First-principles data

1. GaAl2N2As (P3m1): DFT (PBEsol) D_calc 4.563 g cm⁻³, nearest-neighbor distance averaged over all atoms 2.010 Å, lattice constant a 3.294 Å, unit-cell edge length c 8.775 Å, average N-site bond length (4 nearest neighbors) 1.963 Å
2. InSc4AlSb6 (indium scandium aluminum antimonide) (Cm, monoclinic): DFT (PBE) V/N 35.3 A^3/atom
3. α-SnSe, under uniaxial strain of +1.5% in the [100] direction: hybrid DFT (HSE06) (remark: doubtful: the k-points may have missed a band edge, or a crossing of bands) calculated band-gap energy 0.95 eV [experiment: unstrained SnSe (Pnma): band gap 0.9 eV (indirect)]
4. CdI2 (cadmium iodide) (R-3m, rhombohedral): rVV10 D_calc 5.547 g cm⁻³, nearest-neighbor distance averaged over all atoms 3.043 Å, lattice constant a 4.311 Å, unit-cell edge length c 40.88 Å, average Cd-site bond length (6 nearest neighbors) 3.043 Å [experiment: CdI2 (α): density 5.67 g/cm³]
5. CdAl2SnO6 (cadmium aluminum tin oxide) (P-3m1, trigonal), (0001) biaxial strain, ε = +1.5%: MACE-MPA-0+D3(BJ) (machine-learned potential) (remark: without LO-TO splitting) ω_max(Γ) 788 cm-1
6. Zr2GeSiO8 (P3, trigonal): rigid-ion Morse (force field) V/N 25.4 A^3/atom
7. CuGeO2 (P4/nmm, tetragonal), under 2.5 GPa pressure: DFT-LDA V/N 13.2 A^3/atom
8. PbAl2TiO6 (lead aluminum titanium oxide) (I-42m, tetragonal): LAK (remark: doubtful) conduction-band effective mass 1.63 mₑ
9. CsRbSn2I6 (cesium rubidium tin iodide) (P4/mmm, tetragonal): DFT (PBE) (remark: doubtful: it includes the strain energy of another functional's geometry) enthalpy of formation -1.02 eV per atom
10. In2Si2O7 (C2/m), +1% biaxial strain in the (001) plane: DFT (PBEsol) E_strain 1.435 meV per atom, average of the two in-plane principal stresses (tension taken as positive) 2.020 GPa
11. ordered GaP0.5As0.5 (P-4m2, tetragonal), +1% biaxial (100) strain at constant perpendicular cell length: DFT (PBEsol) conduction-band effective mass 0.06 mₑ
12. ordered Sn0.1Si0.9 (Cm, monoclinic): HSE06@PBE calculated min. direct gap 1.106 eV
13. VAl2P3O12 (C2, monoclinic): PBE+U magnetization M 0.11 μB/atom
14. Zn2Cd4SeTe5 (Pmm2, orthorhombic): DFT (r2SCAN) lattice constant a 4.472 Å, b 4.474 Å, unit-cell edge length c 19.10 Å, D_calc 5.637 g cm⁻³, nearest-neighbor distance averaged over all atoms 2.710 Å, shortest Cd–X distance (X in the first shell) 2.681 Å
15. La2ScAlO6 (lanthanum scandium aluminum oxide) (P4/mmm, tetragonal): DFT (PBE) conduction-band effective mass 0.68 mₑ
16. VHfSSe3 (P3m1, trigonal), AFM, alternating (10-10) planes: PBE+D3(BJ) magnetization M 0.00 μB/atom
17. MoRu2Pt2Al4 (P3m1): DFT-LDA calculated band-gap energy 0.00 eV
18. LaTiAl2O6 (R32), on the lattice of LaYAl2O6: MACE-MPA-0 (machine-learned potential) lowest ω_opt(Γ) (< 0 if imaginary) -213.8 cm-1
19. Pb2TiSnO6 (lead titanium tin oxide) (I4mm, tetragonal): revPBE calculated min. direct gap 2.122 eV
20. Ga3Al2PAs4 (R3m), -2% uniaxial strain along [0001]: MACE-MPA-0+D3(BJ) (machine-learned potential) V/N 22.1 A^3/atom
21. ordered W0.8Mo0.2 (C2/m, monoclinic), (100) biaxial strain, ε = +0.8%: DFT (PBE) average DOS within approximately ±0.2 eV of the Fermi level 0.493 states/eV per atom, E_strain 3.320 meV per atom, average of the two in-plane principal stresses (tension taken as positive) 4.124 GPa
22. cubic SrTiO3 (Pm-3m, cubic), under uniaxial strain of +1.5% in the [111] direction: optB88-vdW E_strain 2.396 meV per atom, axial stress under uniaxial loading (tensile positive) 4.271 GPa
23. CaZn2Si2 (calcium zinc silicide) (P4/nmm, tetragonal): PET-OMAD-S (machine-learned potential) enthalpy of formation -0.31 eV per atom
24. cubic CsGeI3 (Pm-3m, cubic): DFT (PBEsol) V/N 39.7 A^3/atom [experiment: CsGeI3 (R3m): volume 42.79 Å³/atom (293 K, diffraction)]